First-principles data

FeSi2 (P4/mmm) by DFT (PBEsol) -> lattice parameter a 2.676 Å, lattice constant c 5.107 Å [observed: a = 2.687, c = 5.127 Å (tetragonal)]
Y2MnPt3Si4 (P-4m2, No. 115), neutral Si-on-Pt antisite (4-fold site), 30-atom cell, from the pure elements by MACE-MPA-0 (machine-learned potential) -> ΔEf 2.16 eV
infinite-layer SrCuO2 (P4/mmm), W substituting for Cu, 1 in 8 by DFT (PBEsol) -> density of states within about 0.4 eV of the Fermi energy 0.187 states/eV per atom
L21 TaCo2Al, (110) surface, 8.3 Å film by hybrid DFT (HSE06) (remark: doubtful: it includes the strain energy of another functional's geometry) -> surface energy σ 2.77 J/m^2
hafnium triselenide (P2_1/m, No. 11), substitutional W impurity at the Se site (site 1 of 3), 1 in 24 by HSE06+D3(BJ) (remark: doubtful) -> substitutional energy 2.28 eV
CaMg3Ge8O20 (Pm) by DFT (PBEsol) -> computed VBM–CBM gap 2.83 eV
Zr5Ru (P4/mmm, No. 123), substitutional Y impurity at the Zr site (site 3 of 3), 1 in 20 by hybrid DFT (HSE06) -> density of states within about 0.4 eV of the Fermi energy 0.836 states/eV per atom
Ga6Se5S, sheet by HISS (remark: doubtful) -> electron affinity (EA) 3.30 eV
Ba6IrPt (R-3, No. 148), (11-20) surface, 11.4 Å film by r²SCAN+SOC -> density of states within about 0.2 eV of the Fermi energy 0.957 states/eV per atom
Ca2Hf3O8 (C2/m, No. 12), (100) surface, 15.7 Å film by HSEsol -> VBM depth below vacuum 5.15 eV
Na2ZnPH (P2_1/m, No. 11), (100) surface, 17.9 Å film by DFT (PBEsol) -> computed VBM–CBM gap 1.09 eV
α-HGaO2 (Pnma, No. 62) by SevenNet-0 (machine-learned potential) -> formation enthalpy -1.60 eV per atom [observed: formation enthalpy = -705.1 kJ/mol, or -1.827 eV/atom (powder, from solubility measurements and heat-capacity entropy)]